Computed values

Ba2CuO3 (space group Immm) (+3.6% biaxial strain in the (001) plane) was studied in LDA, where its cell volume per atom equals 17.0 Å³/atom.

HfWNbC3 (space group P3m1) was studied in MS2, where its cell volume per atom equals 11.1 Å³/atom.

Mg2Hg4Se5S (space group P1) was studied in PBEsol, where its cell volume per atom equals 27.3 Å³/atom.

Within SevenNet-l3i5 (machine-learned potential), CaCuO2 (space group Cmmm) (ε_[001] = +1%, uniaxial) is found to have a cell volume per atom of 12.2 Å³/atom.

Within PBEsol, Sr2BiI (space group Imma) is found to have a cell volume per atom of 38.7 Å³/atom.

Within r²SCAN, Pb3STe2 (space group Immm) is found to have a cell volume per atom of 32.1 Å³/atom.

stannite Cu2HgGeS4 (biaxially strained by +1% in the (100) plane) was studied in PBEsol, where its cell volume per atom equals 19.8 Å³/atom. Experimentally, unstrained Cu2HgGeS4 (I-42m) has a volume of 19.84 Å³/atom (diffraction).

Within PBEsol, Zn4P6N12O (space group I-43m) is found to have a cell volume per atom of 11.2 Å³/atom.

Pd3Mg7 (space group Im-3m) was studied in PET-OMat-S (machine-learned potential), where its cell volume per atom equals 20.3 Å³/atom.

VPt4Si5 (space group P3m1) (biaxially strained by +1.6% in the (0001) plane) was studied in r²SCAN, where its cell volume per atom equals 16.5 Å³/atom.

Within PBEsol, Ni3AuSn2 (space group P6/mmm) (P6/mmm order with 67% unlike pairs) is found to have a cell volume per atom of 16.4 Å³/atom.

C10H6As4Te4 (space group Fmmm) was studied in HSE06+D3(BJ), where its cell volume per atom equals 18.2 Å³/atom.

Within PBEsol, TiZr2C2 (space group Immm) (biaxially strained by +1% in the (001) plane) is found to have a cell volume per atom of 14.3 Å³/atom.

Within LDA, Rb4HfS4 (space group I-42m) (at a pressure of 2 GPa) is found to have a cell volume per atom of 33.3 Å³/atom.

Mg3Cd3Se4Te2 (space group P3m1) was studied in PET-OMAD-S+D3(BJ) (machine-learned potential), where its cell volume per atom equals 28.2 Å³/atom.

Within EAM (force field), Pt2PdNi3 (space group P2/m) is found to have a cell volume per atom of 12.7 Å³/atom.

Within SevenNet-l3i5 (machine-learned potential), MgLa2MoO6 (space group R-3) is found to have a cell volume per atom of 13.0 Å³/atom.

Within PET-OMAD-S+D3(BJ) (machine-learned potential), Ag2CdGeSSe3 (space group Cm) is found to have a cell volume per atom of 23.9 Å³/atom.

Within HSE06, CaPtPdGe2 (space group I-4m2) is found to have a cell volume per atom of 18.9 Å³/atom.

Within rev-vdW-DF2, γ-SeO2 (space group Pmc2_1) (biaxially strained by -1% in the (001) plane) is found to have a cell volume per atom of 14.2 Å³/atom. In the lab, unstrained SeO2 (P42/mbc) shows a volume of 14.75 Å³/atom (286 K, diffraction).

FeSe2 (space group C2/m) was studied in PBEsol, where its cell volume per atom equals 16.5 Å³/atom. Experimentally, FeSe2 (Pnnm) has a volume of 16.52 Å³/atom (198 K, diffraction).

Mg3MoN3 (space group Cmcm) (biaxially strained by +1.6% in the (001) plane) was studied in r²SCAN-L, where its cell volume per atom equals 11.7 Å³/atom.

Within HSE06, Fe7Cu (space group Fm-3m) is found to have a cell volume per atom of 12.7 Å³/atom.

Ti5In4Ga (space group P4/mmm) (ε_[110] = +1.5%, uniaxial) was studied in PET-OMat-S (machine-learned potential), where its cell volume per atom equals 18.6 Å³/atom.